Crystal	Space group	System	observed	Method	Remark	Result
C20H20S2	P-1	at p = 0.5 GPa	-	GW (G0W0@HSE06)	-	calculated minimum direct energy gap 4.713 eV
Mo2P	I4/mcm	-	-	HSE06	-	bulk elastic modulus 285 GPa
Ga3HfZn3	R-3m	ε_biax = -0.5% in the (0001) plane	-	HSE06	-	V/N 18.1 Å³ per atom
IrNiSnZr	R3m	ε_[11-20] = -1.2%, uniaxial	-	r²SCAN	-	density of states within about 0.2 eV of the Fermi energy 0.633 states/eV per atom; average band velocity magnitude at EF 3.819 10⁵ m/s; E_strained − E_unstrained -3.615 meV atom⁻¹; longitudinal stress in uniaxial tension (+) or compression (−) 0.085 GPa
AsCdCu	I41md	-	-	r²SCAN	-	enthalpy of formation 0.07 eV atom⁻¹
As4Ir3La2Mn	P-4m2	-	-	HSE06	-	calculated energy gap 0.00 eV
In7P6Sb	R3m	-	-	r²SCAN	-	lattice parameter a 4.237 Å; unit-cell parameter c 72.91 Å; density ρ 4.884 g/cm3; average nearest-neighbor distance 2.572 Å
Mo3Se8V	P-6m2	-	-	LDA	-	density of states within about 0.4 eV of the Fermi energy 0.245 states/eV per atom; spin polarisation of the electronic states near the Fermi level -2.62 %; maximum atom-resolved spin moment 0.396 Bohr magnetons
CrHf2Mn	Fm-3m	-	-	PBEsol+DMFT	-	calculated energy gap 0.00 eV
ScPtAu2	P4/mmm	on the lattice of ScPtPd2	-	r²SCAN	-	bulk elastic modulus 253 GPa
fct CoPt	-	parallel spin configuration	CoPt (P4/mmm): a = 2.691, c = 3.684 Å (diffraction); CoPt (phase not stated): density = 15.74 g/cm³ (annealed, partially ordered)	PBEsol	-	lattice parameter a 2.656 Å; unit-cell parameter c 3.661 Å; density ρ 16.33 g/cm3; average nearest-neighbor distance 2.623 Å
Mn7Si	Fm-3m	-	-	PET-OMat-S (machine-learned potential)	-	isotropic shear modulus μ (Hill approximation) 58.98 GPa; E_VRH 151.3 GPa; C11 135.6 GPa; C12 106.5 GPa; C44 134.7 GPa; isotropic Poisson ratio (VRH) 0.283
Nb2Pd3S8	P-3m1	-	-	HSE06+D3(BJ)	-	enthalpy of formation -0.73 eV atom⁻¹
Na4O5W	I4	-	-	SevenNet-l3i5 (machine-learned potential)	-	bulk elastic modulus 41 GPa
C2H5N7O4	P21/c	-	-	r2SCAN+D3(BJ)	doubtful: two programs disagree under rVV10	unit-cell parameter c 8.643 Å
B2Ni3Pd	Fmm2	-	-	MACE-MPA-0 (machine-learned potential)	-	minimum optical phonon frequency ω_min at the Γ point (imaginary modes negative) -81.97 cm⁻¹
Mo4Mn5CrCo2	C2/m	-	-	PBEsol	-	bulk elastic modulus 302 GPa
Cs3H4LiPd2	Amm2	-	-	PET-MAD-S 1.6+D3(BJ) (machine-learned potential)	-	minimum optical phonon frequency ω_min at the Γ point (imaginary modes negative) -195.2 cm⁻¹
Sr2PtHg	R3m	-	-	r²SCAN	-	density of states within about 0.2 eV of the Fermi energy 0.538 states/eV per atom
B11 AuTi	P4/nmm	-	AuTi (Pm-3m): volume = 17.23 Å³/atom (diffraction)	r²SCAN	-	V/N 16.9 Å³ per atom
Ba2NiPtRu2Ge4	P-4m2	+2.25% biaxial strain in the (001) plane, other dimensions held	-	r²SCAN	-	average nearest-neighbor distance 2.659 Å; d_min(Pt–first shell) 2.470 Å; longest Pt bond length in the first coordination shell 2.470 Å
PrRhSi	P4/nmm	-	-	PBEsol	-	V/N 19.0 Å³ per atom
Pd5AuAgIn5	Cm	-	-	PBEsol	-	calculated energy gap 0.00 eV
Mg2SiTe4	I-42m	-	-	PBEsol	-	static dielectric constant ε0 9.2
CuTe2Tl	I-42d	-	-	r²SCAN	-	V/N 31.4 Å³ per atom
Cl6Cs2NaSm	Fm-3m	at p = 2 GPa	-	PBEsol+SOC	-	maximum atom-resolved spin moment 4.964 Bohr magnetons; magnitude of the largest atomic orbital magnetic moment 2.420 Bohr magnetons
As2La2Pd	P63/mmc	-	-	PET-OMAD-S (machine-learned potential)	without LO-TO splitting	highest phonon wavenumber at q = 0 (without LO–TO splitting) 204 cm⁻¹
C16H8F2N2O2	P21/c	-	-	SevenNet-l3i5 (machine-learned potential)	doubtful: it includes the strain energy of another functional's geometry	enthalpy of formation -0.28 eV atom⁻¹
Co4FeIn5	P4/mmm	ε_[110] = +1.6%, uniaxial	-	PBEsol	-	V/N 14.8 Å³ per atom
PuSb	P4/mmm	-	PuSb (Fm-3m): formation enthalpy = -150 kJ/mol (298 K)	PBEsol	-	enthalpy of formation -0.75 eV atom⁻¹
CCo3CuLu	P6/mmm	at the lattice parameters of LaCo3CuC	-	r²SCAN	-	density of states within about 0.4 eV of the Fermi energy 0.902 states/eV per atom
HgBe7S6Se2	P3m1	-	-	PET-OMat-S (machine-learned potential)	-	C44 43.61 GPa; isotropic Poisson ratio (VRH) 0.238; longitudinal sound speed in the polycrystalline material 6.136 km/s; transverse elastic wave velocity in the polycrystal 3.598 km/s; θD^el 466.8 K